When Cu2ZnIn2Se2S3 [Cm] is calculated with PBEsol, the isotropic shear modulus μ (Hill approximation) is 25.82 GPa, the modulus of elasticity (Hill average) is 69.01 GPa, the maximum phonon frequency at Γ (simulation cell) is 315.9 cm^-1, the ΔE_mix vs. Cm Cu2ZnIn2Se5 and Cm Cu2ZnIn2S5 is 6.686 meV per atom, the Poisson's ratio from the Hill-averaged bulk and shear moduli is 0.337 and the longitudinal wave velocity of the polycrystalline aggregate is 4.502 km s⁻¹. When GaAl4P2Sb3 [Cm] is calculated with SevenNet-l3i5 (machine-learned potential), the isotropic shear modulus μ (Hill approximation) is 26.52 GPa, the modulus of elasticity (Hill average) is 68.95 GPa, the Poisson's ratio from the Hill-averaged bulk and shear moduli is 0.300, the empirically estimated Vickers hardness is 4.004 GPa, the longitudinal wave velocity of the polycrystalline aggregate is 4.895 km s⁻¹ and the v_t (polycrystal) is 2.616 km s⁻¹. We ran PET-OMat-S+D3(BJ) (machine-learned potential) on tetragonal beryllium cadmium tin arsenide BeCdSn2As4 [I-4, no. 82] and found that its isotropic shear modulus μ (Hill approximation) is 27.94 GPa, its modulus of elasticity (Hill average) is 72.46 GPa, its elastic stiffness c11 is 81.39 GPa, its elastic stiffness c12 is 49.00 GPa, its elastic stiffness c13 is 46.39 GPa and its elastic stiffness c33 is 87.89 GPa. We ran PBEsol on rhombohedral ordered InGaS1.5Se1.5 [R3, no. 146] and found that its isotropic shear modulus μ (Hill approximation) is 18.31 GPa, its modulus of elasticity (Hill average) is 50.70 GPa, its elastic stiffness c11 is 116.0 GPa, its elastic stiffness c12 is 73.17 GPa and its elastic stiffness c13 is 44.58 GPa. When hexagonal zirconium palladium silicide ZrPdSi [P-62m, no. 189] is calculated with PET-OMat-S (machine-learned potential), the isotropic shear modulus μ (Hill approximation) is 69.94 GPa, the modulus of elasticity (Hill average) is 181.7 GPa, the elastic stiffness c11 is 227.8 GPa, the elastic stiffness c12 is 107.5 GPa, the elastic stiffness c13 is 117.5 GPa and the elastic stiffness c33 is 213.8 GPa. When cubic Fe [Fm-3m, no. 225] is calculated with MACE-MPA-0 (machine-learned potential), the isotropic shear modulus μ (Hill approximation) is 75.64 GPa, the modulus of elasticity (Hill average) is 162.5 GPa, the elastic stiffness c11 is 114.0 GPa, the elastic stiffness c12 is 38.43 GPa, the elastic stiffness c44 is 120.0 GPa and the Poisson's ratio from the Hill-averaged bulk and shear moduli is 0.074. In experiments on Fe (Im-3m), the shear modulus is 81.2 GPa (polycrystal, 10 MHz pulse-echo) and the Young's modulus is 210 GPa (99% Fe). In experiments on Fe (α, bcc, Im-3m), the Poisson's ratio is 0.29. When orthorhombic intermetallic NbRu6Al5 [Immm, no. 71] is calculated with MACE-MPA-0 (machine-learned potential), the isotropic shear modulus μ (Hill approximation) is 120.7 GPa, the modulus of elasticity (Hill average) is 305.1 GPa, the Poisson's ratio from the Hill-averaged bulk and shear moduli is 0.264, the longitudinal wave velocity of the polycrystalline aggregate is 6.791 km s⁻¹, the v_t (polycrystal) is 3.845 km s⁻¹ and the θ_D from the mean sound velocity is 526.4 K. When trigonal intermetallic IrAg2CuAl4 [P3m1, no. 156] is calculated with PET-OMat-S (machine-learned potential), the isotropic shear modulus μ (Hill approximation) is 29.33 GPa, the modulus of elasticity (Hill average) is 81.09 GPa, the elastic stiffness c11 is 173.1 GPa, the elastic stiffness c12 is 113.3 GPa, the elastic stiffness c13 is 70.92 GPa and the elastic stiffness c33 is 181.9 GPa.